{"formula": "KMg(CO3)(HCO3)·H2O", "sg": "No. 4", "xc": "PBE0", "average volume per atom [Å³ per atom]": 11.7}
{"formula": "scandium cadmium carbide (Sc2CdC)", "sg": "No. 194", "xc": "r2SCAN", "average volume per atom [Å³ per atom]": 18.4}
{"formula": "CaC2O5", "sg": "Fdd2", "xc": "r2SCAN", "average volume per atom [Å³ per atom]": 11.2}
{"formula": "WRe3C", "sg": "P-6m2", "xc": "r2SCAN", "average volume per atom [Å³ per atom]": 13.1}
{"formula": "BaLaScHfO6", "sg": "R3", "xc": "HSE06", "average volume per atom [Å³ per atom]": 14.0}
{"formula": "thallium arsenide (Tl3As)", "sg": "No. 221", "xc": "r2SCAN", "average volume per atom [Å³ per atom]": 27.9}
{"formula": "intermetallic Th3Ni3Bi4", "sg": "No. 220", "xc": "r2SCAN", "average volume per atom [Å³ per atom]": 23.5}
{"formula": "LaBeO", "sg": "Cmcm", "xc": "vdW-DF3-opt2", "average volume per atom [Å³ per atom]": 15.1}
{"formula": "D024 Pt3Zr", "sg": "No. 194", "xc": "PBE", "average volume per atom [Å³ per atom]": 16.6, "expt.": "Pt3Zr (Pm-3m): volume = 15.88 Å³/atom (diffraction)"}
{"formula": "RbHgNiF6", "sg": "F-43m", "xc": "r2SCAN+U", "average volume per atom [Å³ per atom]": 15.8}
{"formula": "VBN2", "sg": "No. 12", "xc": "r2SCAN", "average volume per atom [Å³ per atom]": 9.9}
{"formula": "potassium thallium aluminum fluoride (K2Tl2Al3F13)", "sg": "No. 10", "xc": "r2SCAN+rVV10", "average volume per atom [Å³ per atom]": 14.0}
{"formula": "gallium iodide (Ga2I3)", "sg": "No. 14", "xc": "r2SCAN+rVV10", "average volume per atom [Å³ per atom]": 36.7, "expt.": "volume = 37.40 Å³/atom (diffraction)"}
{"formula": "intermetallic Sm2Rh15", "sg": "No. 166", "xc": "PBE", "average volume per atom [Å³ per atom]": 16.1}
{"formula": "Ti2GeN", "sg": "No. 194", "xc": "r2SCAN", "average volume per atom [Å³ per atom]": 12.7}
{"formula": "Lu2O2Se", "sg": "P-3m1", "xc": "r2SCAN", "average volume per atom [Å³ per atom]": 16.2}